DFT results

compound & space group & functional & result & measured \\
\hline
gadolinium fluorosulfide (GdSF) & P4/nmm & HSE06 & calculated minimum direct energy gap 2.24 eV & band gap = 2.53 eV (optical absorption edge) \\
CsLiRe2O8 (cesium lithium rhenium oxide) & P-3m1 & HSE06 & calculated minimum direct energy gap 5.82 eV; calculated E_gap with SO coupling 5.79 eV; calculated minimum direct band gap with spin-orbit coupling 5.79 eV & - \\
Cs2Ac2PaSe6 (cesium actinium protactinium selenide) & C2/m & HSE06 & calculated minimum direct energy gap 2.34 eV & - \\
Sr2MnGaO5 & Ima2 & GW (G0W0@r²SCAN) & calculated minimum direct energy gap 3.02 eV; calculated E_gap with SO coupling 2.78 eV; Z_VBM 0.72; quasi-particle pole strength at the conduction band bottom 0.70 & - \\
rock-salt PbTe & Fm-3m & GW (G0W0@r²SCAN) & calculated minimum direct energy gap 1.24 eV; Z_VBM 0.77; quasi-particle pole strength at the conduction band bottom 0.79; calculated E_gap with SO coupling 0.29 eV; calculated minimum direct band gap with spin-orbit coupling 0.29 eV & smallest direct gap = 0.32 eV (rocksalt, 300 K, direct), band gap = 0.32 eV (298 K) \\
Hf2SnF11 (hafnium tin fluoride) & Ibam & HSE06 & calculated minimum direct energy gap 1.63 eV; calculated E_gap with SO coupling 1.58 eV & - \\
Ba6Ge2O & P21/c & HSE06 & calculated minimum direct energy gap 0.35 eV; calculated E_gap with SO coupling 0.35 eV; calculated minimum direct band gap with spin-orbit coupling 0.35 eV & - \\
HfAt2O7 & Cmcm & HSE06 & calculated minimum direct energy gap 4.01 eV; calculated E_gap with SO coupling 3.03 eV; calculated minimum direct band gap with spin-orbit coupling 3.14 eV & - \\
C15H12ClN3O & P-1 & r²SCAN+rVV10 & calculated minimum direct energy gap 3.05 eV & - \\
strontium tetrachloroaluminate (SrAl2Cl8) & I4_1/acd & HSE06 & calculated minimum direct energy gap 7.09 eV; calculated E_gap with SO coupling 7.08 eV & - \\
PuHICl & R3m & HSE06 & calculated minimum direct energy gap 3.00 eV & - \\
Rb2In2Te6O16 & P-1 & HSE06 & calculated minimum direct energy gap 4.39 eV; calculated E_gap with SO coupling 4.29 eV; calculated minimum direct band gap with spin-orbit coupling 4.37 eV & - \\
K2InNpCl6 (potassium indium neptunium chloride) & C2/m & HSE06 & calculated minimum direct energy gap 3.71 eV & - \\
Fr2SiS4 & C2/m & HSE06 & calculated minimum direct energy gap 3.75 eV; calculated E_gap with SO coupling 3.72 eV; calculated minimum direct band gap with spin-orbit coupling 3.73 eV & - \\
CoTa2F12 (cobalt tantalum fluoride) & P-1 & r²SCAN+U+rVV10 & calculated minimum direct energy gap 4.02 eV; calculated E_gap with SO coupling 3.96 eV & - \\
BiCrP2O8 & P-3m1 & HSE06 & calculated minimum direct energy gap 4.88 eV; calculated E_gap with SO coupling 4.26 eV & - \\